rhombohedral indium gallium zinc oxide (InGaZnO4) [R3m, No. 160], -2% (0001) biaxial strain; vdW-DF-C09; volume: 11.7 Å³/atom
rocksalt TiN; LDA; density of states within about 0.4 eV of the Fermi level: 0.393 states/eV per atom; highest zone-centre vibration of the computed cell: 579.7 cm⁻¹
monoclinic Ni4TeS3 [Pm, No. 6], +1.5% uniaxial deformation along [100]; HSE06; density of states within about 0.2 eV of the Fermi level: 0.496 states/eV per atom
hexagonal cesium yttrium thallium selenide (CsY2TlSe4) [P-6m2, No. 187], -1% uniaxial deformation along [0001]; r2SCAN (remark: without LO-TO splitting); highest zone-center phonon frequency: 228 cm-1
VMo2 [P-3m1]; optB88-vdW; density of states within about 0.2 eV of the Fermi level: 0.591 states/eV per atom; mean Fermi velocity: 6.179 10⁵ m/s
LaAuZn2 [R3m]; vdW-DF-C09; formation energy: -0.41 eV/atom
half-Heusler YNiBi, pressurized to 8 GPa; GW (G0W0@PBE); theoretical smallest direct gap: 1.576 eV
cubic K2BiIO6 [Fm-3m, No. 225]; MACE-MPA-0 (machine-learned potential); formation energy: -1.25 eV/atom
NbSiSb [P4/nmm]; BLYP; formation energy: -0.20 eV/atom
Ca2RhN2 [I4/mmm]; PBEsol; bulk modulus: 93 GPa
tetragonal yttrium lutetium vanadium oxide (YLuV2O8) [I-4m2, No. 119]; HISS; elastic constant C13: 94.02 GPa; elastic constant C33: 345.8 GPa; elastic constant C44: 54.08 GPa; Poisson's ratio (Hill average): 0.326; longitudinal speed of sound in a polycrystal: 6.557 km/s; transverse speed of sound in a polycrystal: 3.335 km/s
orthorhombic hafnium cobalt nitride (Hf2CoN) [Cmcm, No. 63], -2.4% uniaxial deformation along [010]; r2SCAN; longest distance from Co to its first shell of neighbours: 2.841 Å; mean transverse strain: 0.765 %
orthorhombic Sn4O2F2IBr [Cmm2, No. 35]; r2SCAN (remark: doubtful: the cell and its end members may not have kept one structure); energy of mixing from Sn2OFBr and Sn2OFI in the Cmme structure: 2.487 meV/atom
tetragonal Rb2RuO2Cl4 [I4/mmm, No. 139]; PBEsol; volume: 25.4 Å³/atom
hexagonal zinc sulfide (ZnS) [P63mc, No. 186], +3% (0001) biaxial strain; r²SCAN+D3(BJ); volume: 20.1 Å³/atom; vs expt.: unstrained ZnS (16-layer polytype, P63mc): volume 19.78 Å³/atom (diffraction)
monoclinic MgCdZn2SeS3 [Cm, No. 8]; PBEsol; longitudinal speed of sound in a polycrystal: 4.800 km/s; transverse speed of sound in a polycrystal: 2.361 km/s; elastic Debye temperature: 281.2 K
rhombohedral HgMn3S2Te2 [R3m, No. 160]; PBEsol+DMFT (remark: not the ground state); theoretical band gap: 0.51 eV
trigonal yttrium aluminum nitride (YAlN2) [P3m1, No. 156]; PET-OMAD-S (machine-learned potential); lowest optical phonon at the zone centre (negative if imaginary): 158.0 cm⁻¹; mean lattice thermal conductivity at 300 K: 17.99 W/(m K); lattice thermal conductivity across the c axis at 300 K: 19.29 W/(m K); lattice thermal conductivity along the c axis at 300 K: 15.40 W/(m K); mean lattice thermal conductivity at 300 K with a single isotope of each element: 18.00 W/(m K)
monoclinic Ag-In-Sn compound Ag10InSn [C2/m, No. 12], +3% (001) biaxial strain; HSE06 (remark: doubtful); energy relative to the unstrained cell: 4.558 meV/atom
tetragonal Mn-Ag compound MnAg8 [I4/mmm, No. 139]; SevenNet-l3i5 (machine-learned potential) (remark: not the ground state; without LO-TO splitting); highest zone-center phonon frequency: 152 cm-1
hexagonal Sc-Pt-Al compound ScPt2Al [P63/mmc, No. 194]; PET-OMat-S (machine-learned potential); formation energy: -1.15 eV/atom
cubic Ti-Ni-Co-Al compound TiNiCoAl [F-43m, No. 216]; LDA; volume: 11.8 Å³/atom
BeZn3S4 [P-43m]; PBEsol; lowest optical phonon at the zone centre (negative if imaginary): 97.05 cm⁻¹; mean electronic relative permittivity: 5.888; long-wavelength refractive index (mean over directions): 2.426; birefringence (extraordinary less ordinary index): 0.000
monoclinic lead iron iodide (PbFe2I6) [C2/m, No. 12]; TASK; net magnetic moment: 0.89 μB/atom